First-principles data

Within EV93, Cs2KInCl4 (space group Cm, #8) is found to have a hole mass (harmonic mean over directions) of 0.794 m_e.
CoPt3Ni4 (space group P4/mmm, #123) was studied in EAM (force field), where its lowest optical phonon at the zone centre (negative if imaginary) equals 52.02 cm⁻¹.
CaCuAs (space group P4/nmm, #129) was studied in DFT (r2SCAN), where its density equals 5.078 g/cm³, its mean distance to the nearest neighbour equals 2.708 Å, its lattice constant a equals 4.166 Å, its lattice constant c equals 6.729 Å and its shortest distance from Cu to another atom equals 2.570 Å.
Ta2VFe3 (space group R-3m, #166) (+1.5% (0001) biaxial strain) was studied in DFT-PBEsol, where its density of states within about 0.2 eV of the Fermi level equals 1.284 states/eV per atom, its spin polarisation near the Fermi level equals -5.55 %, its largest spin moment on one atom equals 0.699 μB, its orbital moment of the most magnetic element equals 0.065 μB, its energy relative to the unstrained cell equals 7.291 meV/atom and its mean in-plane stress, positive in tension equals 6.006 GPa.
Fe2Pt3Ni3 (space group Cm, #8) was studied in PET-OMat-S (machine-learned potential), where its bulk modulus equals 199 GPa.
LaAuO2 (space group Pnnm) (+1% biaxial strain in the (010) plane) was studied in hybrid DFT (HSE06) (remark: doubtful), where its hole mass (harmonic mean over directions) equals 0.715 m_e.
SiO2 (space group P21/c, #14) (-0.75% (100) biaxial strain) was studied in PET-OMAD-S (machine-learned potential), where its volume equals 16.3 Å³ per atom. In the lab, unstrained SiO2 (P3121) shows a volume of 12.56 Å³/atom (diffraction).
Within hybrid DFT (HSE06), ordered CdS0.25Se0.75 (space group Pmm2, #25) is found to have a formation energy of -0.77 eV per atom.
Within MACE-MPA-0 (machine-learned potential), Co7Ag (space group Fmm2) (+1% biaxial strain in the (001) plane) is found to have a volume of 12.0 Å³ per atom.
BaZn2Si (space group P63/mmc) was studied in r2SCAN+SOC, where its volume equals 23.5 Å³ per atom.
Within HSE06+D3, C14H8Se2 (space group P21/c, #14) (pressurized to 3 GPa) is found to have a lattice constant a of 11.56 Å, a lattice constant b of 5.781 Å, a lattice constant c of 7.549 Å, a density of 2.312 g/cm³, a mean distance to the nearest neighbour of 1.222 Å and a shortest distance from Se to its first shell of neighbours of 1.861 Å. As measured, C14H8Se2 (P21/c) has a = 12.037, b = 6.025, c = 8.42 Å (on the paper's own axes).
pyrochlore Y2Mo2O7 (+1.6% strain applied along the [001] axis) was studied in PBEsol+DMFT, where its largest lasting moment of a d shell in the paramagnet equals 1.682 μB, its largest instantaneous moment of a d shell equals 2.149 μB and its mass enhancement of the quasiparticles equals 4.347.